1. ordered Ta₀.₅Nb₀.₅W [Imm2]: DFT-HSE06 calculated band gap E_g 0.00 eV
2. powellite (calcium molybdate): DFT-r2SCAN (remark: without LO-TO splitting) ω_max(Γ) 895 cm⁻¹ [observed: highest zone-centre phonon 877 cm⁻¹ (Raman spectroscopy)]
3. nickel copper nitride NiCuN [P4/nmm], at 12 GPa: LAK density of states within about 0.2 eV of the Fermi energy 0.411 states/eV per atom
4. Nb-Mo compound Nb₃Mo [Fm3̄m]: DFT-PBEsol lowest Γ-point phonon frequency excluding acoustic modes (imaginary reported as negative) 191.9 cm⁻¹, electron-phonon mass enhancement parameter λ 0.681, electron MFP at room temperature 5.810 nm [observed: Nb3Mo (alloy, Im-3m): electron–phonon coupling constant 0.573 (by McMillan's formula, McMillan formula)]
5. MgBeGe₂As₄ [I4̄]: SCAN0 calculated band gap E_g 1.99 eV
6. BaLaNO [R3m], +1.5% biaxial strain in the (10-10) plane: PBEsol+D4 calculated band gap E_g 0.94 eV
7. NbVCu8 [Cmmm]: DFT-PBEsol cell volume per atom 12.1 Å³ per atom
8. cesium cadmium selenide Cs₂CdSe₂ [Ibam]: r²SCAN+D3(BJ)-ATM cell volume per atom 38.3 Å³ per atom
9. K₃Lu₃Se₂S₄ [C2/m]: DFT-r2SCAN (remark: doubtful) CBM effective mass 0.58 m₀
10. Pt-Cu compound PtCu [P4/nmm]: SG4 ρλ figure of merit for basal-plane transport 6.011 10⁻¹⁶ Ω m², ρλ along the c-axis 12.88 10⁻¹⁶ Ω m²
11. AgGaGeSe₄ [I4̄]: PET-OMat-S (machine-learned potential) arithmetic mean of the Voigt and Reuss shear moduli 17.10 GPa, isotropic Young's modulus in the Voigt–Reuss–Hill (VRH) scheme 43.04 GPa, elastic stiffness constant C11 43.44 GPa, elastic stiffness constant C12 19.06 GPa, elastic stiffness constant C13 24.40 GPa, elastic stiffness constant C33 45.75 GPa
12. yttrium cadmium bismuth oxide YCd₂BiO₆ [R3]: r²SCAN+rVV10 enthalpy of formation -1.89 eV atom⁻¹